When Nb₄TaCN₄ (space group Amm2) is calculated with PET-OMat-S (machine-learned potential), the volume is 11.2 Å³/atom.

We ran rev-vdW-DF2 on FeBiO₃ (space group P4mm) (+1.5% (001) biaxial strain) and found that its volume is 13.2 Å³/atom. When unstrained FeBiO3 (R3c) is measured, the volume is 12.40 Å³/atom (10 K, diffraction).

We ran PET-MAD-S 1.6 (machine-learned potential) on SnCu₄P₄ (space group P4̄3m) and found that its volume is 18.2 Å³/atom.

We ran SCAN on In2GaAlSb4 (space group P-4m2) and found that its volume is 31.8 Å³/atom.

We ran GGA-PBE on Ti7Co6B8 (space group P6/m) and found that its volume is 10.1 Å³/atom.

We ran PET-OMat-S+D3(BJ) (machine-learned potential) on BaNCSCl (space group P2₁/m) and found that its volume is 23.2 Å³/atom. Experiment gives it a volume of 23.32 Å³/atom (diffraction).

We ran PET-OMAD-S (machine-learned potential) on Nb₄NaO₅F (space group P4/mmm) (-1% (001) biaxial strain) and found that its volume is 12.7 Å³/atom.

When CoFe₂Mn (space group P2/m) (+1% (001) biaxial strain) is calculated with MEAM (force field), the volume is 11.8 Å³/atom.

When Cd₂MgSe₃ (space group P6₃mc) is calculated with GGA-PBE, the volume is 28.9 Å³/atom.

We ran PET-OMAD-S (machine-learned potential) on AlY₃O₆ (space group Cm) (+2.4% (001) biaxial strain) and found that its volume is 14.3 Å³/atom.

When Sc₂MgGeO₆ (space group P2₁/c) (external pressure of 15 GPa) is calculated with GGA-PBEsol, the volume is 9.3 Å³/atom.

When AuInCr4S8 (space group F-43m) (spins ferromagnetic) is calculated with GGA-PBEsol, the volume is 18.3 Å³/atom.

When α-quartz SiO₂ is calculated with r²SCAN+D4, the volume is 12.4 Å³/atom. In the lab, SiO2 (P3121) shows a volume of 12.55 Å³/atom (diffraction).

We ran PET-OMat-S (machine-learned potential) on MoHfO₅ (space group I4mm) and found that its volume is 19.4 Å³/atom.

We ran GGA-PBE on AlGaYN₃ (space group Imm2) and found that its volume is 11.2 Å³/atom.

When Hf3Zr2N5 (space group R-3m) (at 8 GPa) is calculated with GGA-PBEsol, the volume is 11.2 Å³/atom.

We ran PET-OMAD-S+D3(BJ) (machine-learned potential) on ordered GaTe₀.₅Se₀.₅ (space group P6̄m2) and found that its volume is 25.5 Å³/atom.

When CuZnO2 (space group P-4m2) is calculated with SevenNet-l3i5 (machine-learned potential), the volume is 12.0 Å³/atom.

We ran PET-OMat-S (machine-learned potential) on CrLi₂O₃ (space group Cc) and found that its volume is 8.5 Å³/atom.

When VLiF₄ (space group I4₁md) (+2.4% (100) biaxial strain) is calculated with SevenNet-l3i5 (machine-learned potential), the volume is 11.9 Å³/atom.

When Nb₃CN₂ (space group C2/m) (-0.75% (001) biaxial strain) is calculated with GGA-PBE, the volume is 11.0 Å³/atom.

We ran BLYP on PdFe₃N (space group Pm3̄m) (+2.4% (001) biaxial strain) and found that its volume is 12.4 Å³/atom.

When ZnSi₂O₅ (space group Cmcm) is calculated with GGA-PBEsol, the volume is 9.6 Å³/atom.

We ran PBE+U on MgB₂CrO₆ (space group R3̄) and found that its volume is 9.1 Å³/atom.

When Bi₂LaLiO₇ (space group I4̄m2) is calculated with DFT-LDA, the volume is 14.5 Å³/atom.

When FePt2Mn (space group Pmmm) is calculated with PET-OMat-S (machine-learned potential) (remark: not the ground state), the volume is 14.4 Å³/atom.

We ran SevenNet-l3i5+D3(BJ) (machine-learned potential) on hexagonal La₂O₃ (uniaxially strained by -1% along [0001]) and found that its volume is 16.1 Å³/atom. When unstrained La2O3 (Ia-3) is measured, the volume is 18.62 Å³/atom (diffraction).

When hcp Ag (space group P6₃/mmc) is calculated with rSCAN, the volume is 17.2 Å³/atom. As measured, it has a volume of 17.81 Å³/atom (diffraction).

When NbHfCaLiO₆ (space group F4̄3m) is calculated with DFT-LDA, the volume is 12.5 Å³/atom.

We ran GGA-PBE on CdCaGeP₂ (space group P6₃mc) (uniaxially strained by +1% along [112̄0]) and found that its volume is 24.3 Å³/atom.

When Mg3Zn5S8 (space group Pm) is calculated with PET-OMAD-S (machine-learned potential), the volume is 20.4 Å³/atom.

We ran PET-OMat-S (machine-learned potential) on AlB₃N₃P (space group Cm) (uniaxially strained by -1% along [001]) and found that its volume is 8.6 Å³/atom.